[hybrid DFT (HSE06)] ZrCuGeAs (P4/nmm, tetragonal), (100) face, slab thickness = 5.5 Å: calculated band gap = 0.00 eV
[DFT (PBEsol)] beta-InSe (P6₃/mmc, hexagonal), molybdenum on the indium site, site fraction 1/16: total spin magnetic moment of the cell = 2.951 Bohr magnetons, largest atomic spin magnetic moment = 2.659 Bohr magnetons
[hybrid DFT (HSE06)] V₂Rh₃ (Immm, orthorhombic), (010) face, slab thickness = 7.1 Å: E_vac − EF = 4.47 eV
[hybrid DFT (HSE06)] CaPtCuGa2 (I-4m2): average DOS within approximately ±0.2 eV of the Fermi level = 0.409 states/eV per atom
[hybrid DFT (HSE06)] BaLaNiRuO6 (I-4), (100) surface, 5.5 Å film (remark: doubtful: the run may have ended in a false, metastable or unconverged electronic or spin state): calculated band gap = 2.04 eV
[DFT (PBEsol)] W₃FeS₄ (P1̄, triclinic): cell volume per atom = 16.1 A^3/atom
[DFT (PBEsol)] BaAuGe₂ (Cmcm, orthorhombic): cell volume per atom = 23.9 A^3/atom
[r2SCAN+rVV10] MgInCl₃ (Pm3̄m, cubic), neutral chlorine-on-indium antisite, 40-atom supercell (remark: doubtful: the cell's symmetry or starting geometry may have kept it from a lower structure): total spin magnetic moment of the cell = 1.971 Bohr magnetons, largest atomic spin magnetic moment = 0.728 Bohr magnetons
[DFT (PBEsol)] CoSe2 (Fd-3m), (001) surface, 7.2 Å film: average DOS within approximately ±0.2 eV of the Fermi level = 0.910 states/eV per atom
[hybrid DFT (HSE06)] MgCdSSe (P4/mmm, tetragonal), (110) face, slab thickness = 16.3 Å: electron affinity = 4.53 eV
[PET-OMat-S (machine-learned potential)] Co8NiPt2 (Cm): compression modulus = 131 GPa
[DFT (r2SCAN)] Ni₄CuAg₂ (Cmcm, orthorhombic): calculated band gap = 0.00 eV
[N12] Cu₂Sb₂S₅, tin on the antimony site in a sheet, site fraction 1/8 (remark: doubtful: the cells may differ in a second way, such as a distortion that only some of them made, so their differences needn't come from the stated change): average DOS within approximately ±0.4 eV of the Fermi level = 0.539 states/eV per atom
[PET-OMAD-S (machine-learned potential)] In₅GaAl₃As₉ (P1, triclinic), two widely spaced dopants: pairwise interaction energy ΔE_int (positive = repulsive) = -0.017 eV
[hybrid DFT (HSE06)] Sr2SeBr2, S substituting for Br in a sheet, 1 in 14 (remark: doubtful): ionisation energy = 7.27 eV
[hybrid DFT (HSE06)] Sc₂SeS (P6₃/mmc, hexagonal), (112̄0) face, slab thickness = 7.3 Å: calculated band gap = 0.00 eV
[hybrid DFT (HSE06)] CsCuBr₃ (I4/mmm, tetragonal), neutral bromine vacancy (site 1 of 2), 30-atom supercell (remark: doubtful: the moment doesn't fit the electron count, so bands are partly filled on this k-mesh): calculated largest spacing between adjacent energy levels near the Fermi level = 0.468 eV, calculated HOMO-LUMO gap = 0.000 eV, total spin magnetic moment of the cell = 0.500 Bohr magnetons, largest atomic spin magnetic moment = 0.577 Bohr magnetons [experiment: undoped CsCuBr3 (orthorhombic, face-sharing octahedral dimers, C2221): band gap = 1.8 eV (powder, 300 K, diffuse reflectance UV-Vis)]
[MVS] Pt₂AuSn₄, (0001)-oriented film, roughly 9 angstroms thick, using the ordered phase's crystallographic axes: average DOS within approximately ±0.2 eV of the Fermi level = 0.598 states/eV per atom
[DFT (PBEsol)] Ga₄PAs₂Sb (Amm2, orthorhombic), neutral arsenic vacancy, 32-atom supercell, elemental reference states: ΔEf = 2.27 eV
[PBEsol+D3] Ga₄Se₃S (Pmn2₁, orthorhombic), neutral gallium vacancy (site 1 of 4), 32-atom supercell (remark: doubtful): total spin magnetic moment of the cell = 0.003 Bohr magnetons, largest atomic spin magnetic moment = 0.000 Bohr magnetons
[DFT (PBEsol)] SrAuP (P6̄m2, hexagonal), (112̄0) face, slab thickness = 8.5 Å: electron affinity = 3.29 eV
[r2SCAN+D3(BJ)] GeSeTe (P3m1, trigonal), atomically thin sheet, number of layers: 4: energy of cleavage = 0.36 J m⁻²
[vdW-DF3-opt2] Zr₂Si (I4/mcm, tetragonal), lead on the silicon site, site fraction 1/8: average DOS within approximately ±0.4 eV of the Fermi level = 0.626 states/eV per atom
[hybrid DFT (HSE06)] ScAg₂CoF₇ (Imma, orthorhombic), oxygen on the fluorine site (next to 1 Sc), site fraction 1/28 (remark: not the ground state): calculated largest spacing between adjacent energy levels near the Fermi level = 2.832 eV, total spin magnetic moment of the cell = 13 Bohr magnetons, largest atomic spin magnetic moment = 2.864 Bohr magnetons
[hybrid DFT (HSE06)] NbPd, (101)-oriented film, approximately 9 Å thick, {111} in cubic notation, with tantalum replacing the outermost niobium: calculated band gap = 0.00 eV
[r2SCAN+rVV10] Sn₂NiF₆, platinum on the nickel site in a sheet, site fraction 1/4: ionisation energy = 6.81 eV
[hybrid DFT (HSE06)] Mg₅Sc₄ (I4/mmm, tetragonal), (110) face, slab thickness = 13.3 Å: E_vac − EF = 3.25 eV
[DFT (r2SCAN)] Cd5ZnSe4Te2 (Cm), neutral Se vacancy (site 3 of 4), 36-atom cell, from the pure elements: ΔEf = 3.06 eV
[DFT (PBEsol)] Ni7Si (Fm-3m), Ge substituting for Si, 1 in 4: average DOS within approximately ±0.4 eV of the Fermi level = 1.289 states/eV per atom, total spin magnetic moment of the cell = 9.339 Bohr magnetons, largest atomic spin magnetic moment = 0.510 Bohr magnetons
[vdW-DF3-opt1] AgSbSeS₂ (Cm, monoclinic): calculated band gap = 0.00 eV
[HSE06+D3(BJ)] VPtSe₄ (C2/m, monoclinic), atomically thin sheet, layer count 1: net spin moment = 0.17 μ_B/atom
[SevenNet-l3i5 (machine-learned potential)] MgInAlO₄ (Cm, monoclinic), cadmium on the aluminum site (4-fold site), site fraction 1/4: ΔE_sub = 4.78 eV